Simulation summary

We ran r²SCAN on rosiaite-type CaSb2O6 and found that its computed energy gap is 3.66 eV. Experimentally, CaSb2O6 (P-31m) has a band gap of 5.0 eV (powder, optical).
When Si2Se [Imma, no. 74] is calculated with DD-r²SCANH with spin-orbit coupling, the computed energy gap is 0.88 eV.
We ran HSE on rock-salt LiBr [Fm-3m] and found that its computed energy gap is 6.31 eV. As measured, it has a band gap of 7.6 eV.
We ran HSE on Ag3F8 [P2_1/c, no. 14] and found that its computed energy gap is 2.37 eV.
We ran HSE06+D3 on C13H7NF4 [P-1, no. 2] and found that its computed energy gap is 3.35 eV.
When alpha-cristobalite SiO2 is calculated with r²SCAN0, the computed energy gap is 8.65 eV. When SiO2 (phase not stated) is measured, the band gap is 9.0 eV (300 K).
We ran r²SCAN+rVV10 on 2H-SiC [P63mc] and found that its computed energy gap is 2.60 eV. Measurements on it find a band gap of 3.33 eV (2H, indirect).
When NaZn2GaTe4 [I-42m, no. 121] is calculated with HSE, the computed energy gap is 1.98 eV.
When RaMn2Sb2 [I4/mmm] is calculated with r²SCAN, the computed energy gap is 0.68 eV.
When In2TeSe [P-6m2, no. 187] is calculated with HSE, the computed energy gap is 0.70 eV.
When K2NaSb [Cmcm, no. 63] is calculated with HSE, the computed energy gap is 0.88 eV.
We ran r²SCANh on Ca4ZnO5 [R-3m, no. 166] and found that its computed energy gap is 4.79 eV.